Simulation summary

With MACE-MPA-0+D3(BJ) (machine-learned potential), we obtain for sanmartinite (ZnWO4) (-2% uniaxial strain along [010]) a volume of 11.3 A^3/atom. When unstrained ZnWO4 (P2/c) is measured, the volume is 11.07 Å³/atom (293 K, diffraction).
Calculations on Sr2CoAuC [P4/mmm, tetragonal] with PBEsol yield a volume of 20.9 A^3/atom.
Calculations on CoGe2 [Cmce] with r2SCAN yield a volume of 14.1 A^3/atom.
With LAK, we obtain for ordered Hf0.5Zr0.5RuSb [P-4m2, tetragonal] (-1.2% uniaxial strain along [110]) a volume of 21.5 A^3/atom.
With optB86b-vdW, we obtain for fluorite-type PtSn2 a volume of 23.0 A^3/atom. As measured, it has a volume of 22.19 Å³/atom (diffraction).
With PBEsol, we obtain for BaPdZnAs2 [I-4m2, tetragonal] a volume of 21.2 A^3/atom.
With revTPSS, we obtain for Na2GeBr3Cl [Amm2] a volume of 28.2 A^3/atom.
Calculations on PoGa2S4 [I4/m, tetragonal] with r2SCAN yield a volume of 24.9 A^3/atom.
Calculations on ordered AlP0.75As0.25 [P-4m2, tetragonal] (+2% biaxial strain in the (001) plane) with r2SCAN yield a volume of 21.5 A^3/atom.
With LDA, we obtain for rhombohedral Bi a volume of 34.1 A^3/atom. In experiments on it, the volume is 35.39 Å³/atom (diffraction).
With r2SCAN, we obtain for PtAu [Pm-3m, cubic] a volume of 16.4 A^3/atom.
With r2SCAN, we obtain for Ni5As [Cmmm] (remark: doubtful) a volume of 11.0 A^3/atom.
With HSE06, we obtain for HfAsBi [P4/nmm] a volume of 23.7 A^3/atom.
With MACE-MPA-0 (machine-learned potential), we obtain for WNi4 [I4/m, tetragonal] a volume of 11.8 A^3/atom. In the lab, it shows a volume of 11.67 Å³/atom (diffraction).
With PET-OMAD-S (machine-learned potential), we obtain for NbCu2Ag [P4/mmm, tetragonal] a volume of 14.3 A^3/atom.
With PBEsol, we obtain for SrTiO3 [R-3, rhombohedral] a volume of 13.0 A^3/atom. As measured, SrTiO3 (Pm-3m) has a volume of 11.85 Å³/atom (diffraction).
Calculations on ZnTe [F-43m] (+1.6% uniaxial strain along [111]) with bond-order (force field) yield a volume of 27.6 A^3/atom. As measured, unstrained ZnTe (F-43m) has a volume of 28.22 Å³/atom (diffraction).
Calculations on Rh2PtCu3 [Amm2, orthorhombic] with SOGGA11 yield a volume of 13.6 A^3/atom.
Calculations on ZrPd2Ga [P63/mmc] with PBEsol yield a volume of 16.7 A^3/atom.
With EAM (force field), we obtain for CuAl [Pm-3m, cubic] (+0.8% biaxial strain in the (001) plane) a volume of 11.6 A^3/atom. Experimentally, unstrained CuAl (C2/m) has a volume of 14.03 Å³/atom (diffraction).
With PET-OMAD-S (machine-learned potential), we obtain for MgPtCu4 [F-43m, cubic] a volume of 12.9 A^3/atom.
With LAK, we obtain for KPbSb [P63mc] a volume of 40.5 A^3/atom.
With r2SCAN+rVV10, we obtain for CoMn [P4/mmm] a volume of 11.9 A^3/atom.
With PET-OMat-S (machine-learned potential), we obtain for Al2O3 [C2/m, monoclinic] a volume of 9.5 A^3/atom. Experimentally, Al2O3 (R-3c) has a volume of 8.50 Å³/atom (diffraction).